Computed values

crystal	symmetry	system	functional	remark	result	experiment
ordered W<sub>0.5</sub>Mo<sub>0.5</sub>O<sub>3</sub>	P4/nmm, No. 129	(001)-plane biaxial strain: +3%	PBEsol	-	strain normal to the (001) plane -2.180 %	-
GeTiO4	Cmmm	-	B3LYP	-	theoretical band gap 3.15 eV	-
Co3Ni2Si10	C2/m	-1.2% biaxial strain in the (001) plane	PBE	-	volume 12.8 Å³/atom	-
VCoSi	P-62m, No. 189	fixed TiCoSi cell	LDA	-	magnetic moment 0.19 μB/atom	-
CuGaS<sub>2</sub>	P6<sub>3</sub>/mmc, No. 194	-	MS2	-	theoretical smallest direct gap 0.926 eV	CuGaS2 (chalcopyrite, I-42d): band gap 2.5 eV (298 K)
MnCo<sub>3</sub>	Pm-3m, No. 221	-	LAK	not the ground state; doubtful: it includes the strain energy of another functional's geometry	energy relative to the Pmmm structure 662.2 meV/atom	-
FeAsCl	Pmn2<sub>1</sub>, No. 31	-	PBEsol	-	density 5.862 g/cm³; mean distance to the nearest neighbour 2.250 Å; lattice constant a 3.389 Å; lattice constant b 5.721 Å; lattice constant c 4.856 Å; mean distance from the As site to its 3 nearest neighbours 2.251 Å	-
WMo5N6	C2/m	-	PBEsol	-	bulk modulus 387 GPa	-
In<sub>2</sub>AlP<sub>2</sub>As	P3m1, No. 156	-	PBEsol	-	elastic constant C33 130.9 GPa; elastic constant C44 29.64 GPa; Poisson's ratio (Hill average) 0.287; Vickers hardness (empirical estimate) 5.101 GPa; longitudinal speed of sound in a polycrystal 5.047 km/s; transverse speed of sound in a polycrystal 2.758 km/s	-
PtNi	R-3m	-	PBEsol	doubtful	resistivity times mean free path, ρλ (mean over directions) 5.001 10⁻¹⁶ Ω m²; resistivity times mean free path, ρλ (in the basal plane) 4.657 10⁻¹⁶ Ω m²	-
YNiAl	P-62m, No. 189	-	PBE	-	formation energy -0.61 eV/atom	-
BiSb	R3m	-	LDA	-	volume 31.6 Å³/atom	-
defect chalcopyrite CdGa<sub>2</sub>Se<sub>4</sub>	I-4, No. 82	(001)-plane biaxial strain: -0.5%	SevenNet-l3i5 (machine-learned potential)	-	volume 27.1 Å³/atom	unstrained CdGa2Se4 (I-4): volume 25.28 Å³/atom (diffraction)
Ba<sub>2</sub>RuTaO<sub>6</sub>	Fm-3m, No. 225	-	PBEsol	-	density of states within about 0.2 eV of the Fermi level 0.402 states/eV per atom; spin polarisation near the Fermi level -61.57 %; largest spin moment on one atom 0.604 μB	-
CuSn3O4	P4mm	+2% biaxial strain in the (001) plane	r²SCAN+rVV10	-	strain normal to the (001) plane -2.119 %	-
CsCl-type RbI	Pm-3m, No. 221	-	PBE	-	shear modulus (Hill average) 5.57 GPa; Young's modulus (Hill average) 14.33 GPa; elastic constant C11 26.08 GPa; elastic constant C12 3.73 GPa; elastic constant C44 3.35 GPa	RbI (Fm-3m): Young's modulus 13 GPa (polycrystal, 298 K); RbI (rock salt, Fm-3m): shear modulus 4.99 GPa (295 K, Hill average of measured single-crystal constants, ultrasonic pulse)